First-principles data

CdZn2S3 in P3m1, #156
functional: DFT (LDA)
bulk modulus: 78 GPa

Ti3SiO8 in Pm, #6
functional: DFT-r2SCAN
D_calc: 2.736 g/cm³
mean distance to the closest neighbouring atom: 1.769 Å
a: 5.693 Å
lattice parameter b: 3.664 Å
c lattice constant: 8.725 Å
conventional unit cell angle β: 91.85 deg

In7P3Sb4 in R3m, #160
functional: PET-MAD-S 1.6+D3(BJ) (machine-learned potential)
remark: without LO-TO splitting
ω_max(Γ): 320 1/cm

Al2GaP3 in Cc, #9, -1.5% (001) biaxial strain
functional: PET-MAD-S 1.6 (machine-learned potential)
cell volume per atom: 20.0 Å³ per atom

Al2Te3, 2D sheet
functional: optB88-vdW
work function Φ: 5.54 eV

WZ InP
functional: GFN1-xTB (tight binding)
modulus of rigidity (Hill average): 25.25 GPa
Young's modulus E in the Hill approximation: 67.38 GPa
elastic modulus C11: 102.7 GPa
elastic modulus C12: 52.76 GPa
elastic modulus C13: 43.20 GPa
elastic modulus C33: 126.7 GPa
measured: InP (F-43m): shear modulus 34.3 GPa (isotropic average of measured elastic constants), Young's modulus 86 GPa

HfVSe4, 2D sheet, in-plane εxx = εyy = +4%
functional: DFT (LDA)
net magnetization: 0.18 μB/atom

IrCo in R-3m, -1.6% biaxial strain in the (0001) plane
functional: DFT-PBE
net magnetization: 0.00 μB/atom

CuTiO2 in R3m, #160
functional: SevenNet-0 (machine-learned potential)
remark: doubtful: it relaxed to a cell whose proportions differ from the given one's by over 8%
frequency of the lowest Γ-point optical mode (negative values denote imaginary frequencies): -75.24 1/cm

MnCo3 in Pmmm, #47
functional: DFT (LDA)
remark: doubtful
near-Fermi-level density of states (DOS, window half-width ≈ 0.2 eV): 1.449 states/eV per atom
mean Fermi speed: 2.782 10⁵ m/s
spin polarization near the Fermi level: -17.50 %
highest spin magnetic moment among all atomic sites: 1.059 Bohr magnetons
measured: Co0.75Mn0.25 (alloy, Fm-3m): ordered moment 0.6 μB (for Co, average moment)

Ge3C in P-6m2
functional: GFN1-xTB (tight binding)
modulus of rigidity (Hill average): 15.54 GPa
Young's modulus E in the Hill approximation: 43.64 GPa
elastic modulus C11: 81.06 GPa
elastic modulus C12: 72.62 GPa
elastic modulus C13: 51.23 GPa
elastic modulus C33: 197.0 GPa

Cu2AuSn in F-43m, #216
functional: SCAN
cell volume per atom: 15.7 Å³ per atom

rock-salt ZnTe
functional: PBEsol+SOC
cell volume per atom: 22.7 Å³ per atom
measured: ZnTe (F-43m): volume 28.22 Å³/atom (diffraction)

AuCu3-type YIn3
functional: rSCAN
near-Fermi-level density of states (DOS, window half-width ≈ 0.2 eV): 0.456 states/eV per atom

ordered In0.5Ga0.5P0.5Sb0.5 in Pmm2, #25
functional: DFT-PBEsol
cell volume per atom: 26.8 Å³ per atom

ordered CoNiSi0.75Ge0.25 in Pm, #6, [010] axis strained by +2%, remaining dimensions unchanged
functional: GFN1-xTB (tight binding)
E_strained − E_unstrained: 3.153 meV atom⁻¹
σ_uniaxial (tensile > 0): 3.324 GPa

Ge2BiAsTe5 in P3m1, #156, P3m1-ordered, unlike-pair fraction 20%
functional: rev-vdW-DF2
cell volume per atom: 29.3 Å³ per atom

ordered Zn0.25Cd0.75O in P-43m, #215, under uniaxial strain of +1.5% in the [001] direction
functional: PBEsol+D3
cell volume per atom: 15.0 Å³ per atom

GeO2 in C2/c
functional: rigid-ion Morse (force field)
cell volume per atom: 14.2 Å³ per atom
measured: GeO2 (P42/mnm): volume 9.21 Å³/atom (diffraction)

InS, 2D sheet, in-plane εxx = εyy = +1%
functional: DFT-r2SCAN
conduction-band effective mass: 0.39 m0

ordered W0.5Mo0.5N in P-6m2, #187
functional: WC
remark: doubtful: it includes the strain energy of another functional's geometry
formation enthalpy: -0.39 eV atom⁻¹

ordered GeS0.25Se0.25Te0.5 in Pm, #6
functional: r2SCAN+rVV10
formation enthalpy: -0.12 eV atom⁻¹

FeCo9 in Amm2, #38
functional: DFT-PBE
near-Fermi-level density of states (DOS, window half-width ≈ 0.2 eV): 0.936 states/eV per atom
spin polarization near the Fermi level: -65.83 %
highest spin magnetic moment among all atomic sites: 2.503 Bohr magnetons

PdTaNbSe6, 2D sheet, same cell size and shape as PdTaNbS6
functional: rVV10
work function Φ: 4.99 eV

SiGeO4 in Cmmm, +3% uniaxial strain along [001]
functional: GW (G₀W₀@LDA)
theoretical minimum vertical band gap: 4.611 eV

PtSSe, sheet, +2% biaxial strain in its plane
functional: GFN1-xTB (tight binding)
theoretical band gap: 1.15 eV

RuNiAl2 in P4/mmm, #123, +1% (001) biaxial strain
functional: PET-OMat-S (machine-learned potential)
cell volume per atom: 13.0 Å³ per atom

LaGaO3 in Pm-3m
functional: PBEsol+SOC
theoretical band gap: 3.31 eV
measured: LaGaO3 (orthorhombic perovskite, Pnma): band gap 4.4 eV

PtCuAl2 in P4mm, #99
functional: revTPSS
near-Fermi-level density of states (DOS, window half-width ≈ 0.2 eV): 0.327 states/eV per atom
mean Fermi speed: 8.025 10⁵ m/s

zinc-blende CuI, -2.25% (111) biaxial strain
functional: DFT-PBEsol
remark: doubtful
average electronic part of the relative permittivity: 6.739
direction-averaged n(0): 2.596
measured: unstrained CuI (F-43m): refractive index 2.346 (at 589 nm, 298 K); unstrained CuI (zincblende, F-43m): electronic permittivity 5.5

Eu4HgSnS6 in P-3m1, #164
functional: PET-OMat-S (machine-learned potential)
elastic modulus C11: 63.06 GPa
elastic modulus C12: 44.70 GPa
elastic modulus C13: 33.59 GPa
elastic modulus C33: 68.45 GPa
elastic modulus C44: -52.63 GPa

HfSe2 in Pa-3
functional: DFT-PBEsol
remark: doubtful: it includes the strain energy of another functional's geometry
relative energy (octahedral 1T polymorph taken as zero): 302.6 meV atom⁻¹